formula & symmetry & case & method & remark & result & experiment \\
\hline
NiIrSe4 & C2/m & 2D form, 3-layer stack & r²SCAN+D3(BJ) & - & average nearest-neighbor distance 2.408 Å; distance between the outermost atomic planes 12.72 Å; mean spacing of neighbouring layers 5.041 Å & - \\
La2TaN3O & Immm & (100) surface, 5.9 Å film & DFT (LDA) & doubtful: it includes the strain energy of another functional's geometry & surface energy per unit area 1.66 J/m² & - \\
Mg2Zn3S4Te & R3m & - & DFT-PBEsol & - & Hill shear modulus 17.28 GPa; Hill-averaged Young's modulus 47.35 GPa; stiffness matrix element C11 94.41 GPa; stiffness matrix element C12 45.29 GPa; stiffness matrix element C13 37.51 GPa; stiffness matrix element C33 117.8 GPa & - \\
Al2CS & I-42d & - & DFT-HSE06 & - & calculated min. direct gap 2.516 eV; reciprocal of the direction-averaged inverse hole effective mass 0.496 m0 & - \\
MgCdTe2 & C2/m & (010) surface, 4.2 Å film & r²SCAN+D4+SOC & - & ionization potential (IP) 5.14 eV & - \\
CrSrF6 & R-3m & - & DFT-PBEsol & - & atomic volume 12.4 Å^3/atom & volume 12.52 Å³/atom (diffraction) \\
ScGaO3 & C2/c & (001) surface, 7.9 Å film & HISS & - & calculated band gap 5.45 eV & - \\
Zr3C & R-3m & - & DFT-PBEsol & - & bulk elastic modulus 115 GPa & - \\
Al7NiRu6 & R-3 & substitutional In on the Al site (next to 2 Ni and 6 Ru), 1 of 14 replaced & DFT-HSE06 & doubtful: it includes the strain energy of another functional's geometry & energy of substitution 2.06 eV & - \\
OsHCl6 & C2/m & Ir substituting for Os, 1 in 4 & rVV10 & - & energy of substitution 0.39 eV & - \\
Pd4Fr8SbAs3 & Imm2 & - & DFT-PBEsol & - & atomic volume 37.7 Å^3/atom & - \\
Zn6S2Se3Te & P-4m2 & neutral Se vacancy (site 2 of 2), 24-atom cell, μi = μi(pure element) & r²SCAN+D4+SOC & doubtful: it includes the strain energy of another functional's geometry & E_form 3.95 eV & - \\
Sn4Ir & P4/nbm & - & SCAN+rVV10 & - & reflectivity at 589 nm 61.54 %; real part of the complex refractive index at 589 nm 3.406; absorption index k at 589 nm 4.001; real part of the complex refractive index at 193 nm 0.857; absorption index k at 193 nm 2.421 & - \\
Fe4CoGe2 & R-3m & - & DFT-PBEsol & - & density of states within about 0.4 eV of the Fermi energy 0.626 states/eV per atom; spin polarization around the Fermi energy 6.00 %; maximum local spin moment 2.331 μ_B & - \\
Ga3In2P4As & Cm & (0 1 0) slab, slab thickness = 4.0 Å & DFT-r2SCAN & - & electron affinity (EA) 3.57 eV & - \\
Ru2MoZr3Si3 & Amm2 & - & DFT-r2SCAN & - & lattice constant a 3.501 Å; unit-cell parameter b 11.88 Å; c lattice constant 6.968 Å; crystal density 7.517 g/cc; average nearest-neighbor distance 2.581 Å; average distance between Ru and its 12 nearest neighbours 2.845 Å & - \\
α-MoB2 & P6/mmm & - & AM05 & - & density of states within about 0.4 eV of the Fermi energy 0.485 states/eV per atom & - \\
Ca3Sr2Ba4 & C2/m & (0 1 0) slab, slab thickness = 4.7 Å & DFT-PBEsol & - & calculated band gap 0.00 eV & - \\
Cu5Ni & P-3m1 & - & WC & - & net spin moment 0.00 μB per atom & - \\
TlRbO & C2/m & - & DFT-HSE06 & - & atomic volume 26.2 Å^3/atom & - \\
MoWTa2 & P4/mmm & (1 1 0) slab, slab thickness = 4.5 Å & DFT-r2SCAN & - & calculated band gap 0.00 eV & - \\
PdPS & P213 & (0 0 1) slab, slab thickness = 11.6 Å & rMS-RPBEl & doubtful: the gap is so narrow that the bands may be crossed or inverted & calculated min. direct gap 0.239 eV & bulk PdPS (Pbcn): band gap 1.4 eV (single crystal, 300 to 450 K, thermal gap, twice the activation energy, resistivity vs temperature) \\
Ba2Pd6GaAs & R-3m & (10-10) surface, 7.6 Å film & HISS & doubtful: it includes the strain energy of another functional's geometry & surface energy per unit area 0.93 J/m² & - \\
SnAu4PdAs2 & Immm & - & DFT-r2SCAN & - & heat of formation 0.02 eV per atom & - \\